Simulation summary

Within r²SCAN, Sc2Ba3O6 [I4/mmm, tetragonal] is found to have an E_f of -3.33 eV atom⁻¹.
Within r2SCAN+rVV10, Ga7BiP8Se32(013) [I222, orthorhombic] (remark: may be polar) is found to have an E_surf of 0.30 J m⁻².
Within r2SCAN+rVV10, MgAsS3 [C2/m, monoclinic] is found to have a net magnetic moment μ of 0.00 Bohr magnetons per atom.
La2Si3O9 [C2/c, monoclinic] was studied in HSE, where its computed Eg (direct) equals 6.88 eV, its theoretical density equals 3.83 g/cm^3 and its energy above the convex hull of competing phases equals 66 meV/atom.
Pt3NaB(10-10) [P6/mmm, hexagonal] was studied in r²SCAN, where its E_surf equals 1.55 J m⁻².
In2Rh2Th [Cmc2_1, orthorhombic] was studied in r²SCAN, where its Wulff shape elongation equals 1.01, its flatness of the crystal's equilibrium form equals 1.05, its proportion of the equilibrium particle surface occupied by the dominant facet type equals 18 %, its average surface energy of the equilibrium crystal shape equals 1.106 J m⁻², its 5 nm particle formation energy equals -0.542 eV atom⁻¹ and its sphericity of the equilibrium crystal shape equals 0.95.
Within HSE, Sn3SiO5 [P2_1, monoclinic] is found to have a computed Eg (direct) of 2.60 eV, a computed band gap including spin-orbit coupling of 2.30 eV, a theoretical density of 5.25 g/cm^3 and an energy above the convex hull of competing phases of 105 meV/atom.
Cd2TeCl3(10-2) [P2_1/c, monoclinic] was studied in r2SCAN+rVV10, where its EA (semi-local DFT) equals 4.17 eV and its ionisation energy I at the semilocal level equals 6.71 eV.
inverse spinel SnZn2O4 [Imma, orthorhombic] was studied in HSE, where its computed VBM–CBM gap equals 2.84 eV.
Sn2Bi2Te5 [P-3m1, trigonal] (scheme: MBD-FI, parts: layers) was studied in HSE06 without dispersion (on r2SCAN+rVV10's structures), where its E_exf (HSE06, no dispersion) equals -0.1 meV Å⁻².
Within r²SCAN, the (11-22) surface of SrPdTeO6 [P312] is found to have an E_surf of 1.20 J m⁻².
In2O3 [Pbcn] was studied in r²SCAN, where its average volume per atom equals 12.3 Å³ per atom. When In2O3 (R-3c) is measured, the volume is 12.61 Å³/atom (diffraction).
Al16Os7Hf6 [Fm-3m, cubic] was studied in r²SCAN, where its net magnetic moment μ equals 0.00 Bohr magnetons per atom.
Sr3SiCl2(001) [Immm, orthorhombic] was studied in r2SCAN+rVV10, where its E_surf equals 0.32 J m⁻².
SnSb3 [R-3m] was studied in r2SCAN+rVV10, where its compression modulus equals 35 GPa.
Within r2SCAN+rVV10, Rb4ZrTe4 [P42/nmc] is found to have an average volume per atom of 45.5 Å³ per atom.
C in an interstitial position in distorted infinite-layer FeCaO2 was studied in r2SCAN+U (remark: with one O atom pushed out of its site), where its E_bind (single C interstitial) equals -4.55 eV and its excess volume of the cell with one added C atom over the pristine cell equals 13.6 Å³.
GaLaTe2(111) [Cmcm, orthorhombic] was studied in r2SCAN+rVV10, where its E_surf equals 0.60 J m⁻².
Within r²SCAN, NiFe3 [Cmmm, orthorhombic] is found to have a net magnetic moment μ of 2.21 Bohr magnetons per atom.
Ag2Ga2Te3S [C2] was studied in r2SCAN+rVV10, where its theoretical density equals 5.79 g/cm^3, its energy above the convex hull of competing phases equals 20 meV/atom and its cohesive energy equals 3.24 eV atom⁻¹.
Within r²SCAN, GaNiSc [Pnma, orthorhombic] is found to have a shear modulus μ of 32 GPa and a tensile modulus of 89 GPa.
Within r2SCAN+rVV10, InPrO3 perovskite(121) is found to have an E_surf of 1.45 J m⁻².
Within r2SCAN+rVV10, inverse spinel Fe2NiO4 [Imma, orthorhombic] is found to have a compression modulus of 204 GPa. Measurements on Fe2NiO4 (Fd-3m) find a bulk modulus of 198.2 GPa (single crystal, from measured single-crystal elastic constants).
Within GGA-PBEsol, Cu4La [I-4m2, tetragonal] is found to have a shear modulus μ of 33 GPa and a tensile modulus of 89 GPa.